DFT results

MnAl5 (P-62m) was studied in DFT-r2SCAN, where its volume per atom equals 14.8 Å3/atom.
Hg2SeS (P3121) was studied in DFT-r2SCAN, where its volume per atom equals 26.7 Å3/atom.
As measured, GaAgO2 (Pna21) has a volume of 13.59 Å³/atom (293 K, diffraction). Within r²SCAN+rVV10, 2H-GaAgO2 is found to have a volume per atom of 11.8 Å3/atom.
MoMn3S6 (P-1) was studied in DFT-r2SCAN, where its volume per atom equals 18.1 Å3/atom.
As2Te2Se (R-3m) was studied in rev-vdW-DF2, where its volume per atom equals 26.7 Å3/atom.
Within DFT-r2SCAN, Pd3Sb (Pmma) is found to have a volume per atom of 16.2 Å3/atom.
Zn11Mn3 (Immm) was studied in DFT-r2SCAN, where its volume per atom equals 14.7 Å3/atom.
Ba8Zn7Tc(CO3)8F16 (Pm) was studied in DFT-r2SCAN, where its volume per atom equals 12.6 Å3/atom.
Within DFT-PBEsol, Zr4BN (Imma) is found to have a volume per atom of 17.1 Å3/atom.
Within DFT-r2SCAN, La5PdSe4 (I4/mmm) is found to have a volume per atom of 28.5 Å3/atom.
Within DFT-r2SCAN, InAu2Ag2 (C2/c) is found to have a volume per atom of 18.2 Å3/atom.
HgTi8Sn15O32 (Cm) was studied in r²SCANh, where its volume per atom equals 15.1 Å3/atom.
Within DFT-r2SCAN, Ag2LiPS4 (I-42m) is found to have a volume per atom of 21.3 Å3/atom.
Experimentally, CrO2 (P42/mnm) has a volume of 9.50 Å³/atom (diffraction). rutile CrO2 (P42/mnm) was studied in DFT-r2SCAN, where its volume per atom equals 9.4 Å3/atom.
Experimentally, SiO2 (P3121) has a volume of 12.57 Å³/atom (diffraction). Within DFT-r2SCAN, quartz (SiO2) (P3121) is found to have a volume per atom of 12.7 Å3/atom.
Within DFT-r2SCAN, Nb16Bi15LuO64 (P1) is found to have a volume per atom of 13.6 Å3/atom.